Calculated properties

compound	space group	case	method	remark	computed band gap Eg [eV]	observed
LiTlS	P3m1, no. 156	shear strain of +1.12% between the [0001] and [1-100] directions	HSEsol	doubtful: the k-points may have missed a band edge, or a crossing of bands	1.83	-
AlB2N2P	P3m1, no. 156	-	HSE06+D3(BJ)	-	0.00	-
BiInO2S	P4mm, no. 99	constrained to the BiGaO2S lattice	LDA	-	1.75	-
Ag2ZnSiS2Se2	C2, no. 5	-	r2SCAN	-	1.25	-
BaCa2PAs	P4mm	on the lattice of BaCa2PSb	r2SCAN	-	1.77	-
Ta4W2Ti3	P-3m1, no. 164	-	HSE03	-	0.00	-
BaMgPH	P3m1, no. 156	-	HSE06	-	2.61	-
2H-MoTe2	-	[0001] axis strained by +2%, remaining dimensions unchanged	LDA	-	0.83	unstrained MoTe2 (2H, P63/mmc): band gap 0.88 eV (300 K, infrared measurement at ambient conditions)
Au5Sn	R32, no. 155	uniaxial [0001] strain of +0.75%	PBEsol	-	0.00	unstrained Au5Sn (R32): band gap 0 eV (a metal, no gap)
B2 PdCu	Pm-3m	-1.5% biaxial strain in the (111) plane	HSE06	-	0.00	unstrained PdCu (Pm-3m): band gap 0 eV (metallic, no gap)
As4S5	P2_1, no. 4	constrained to the P4S5 lattice	TASK	-	2.26	-
Ca2PdZn3	R-3m	-	LDA	-	0.00	-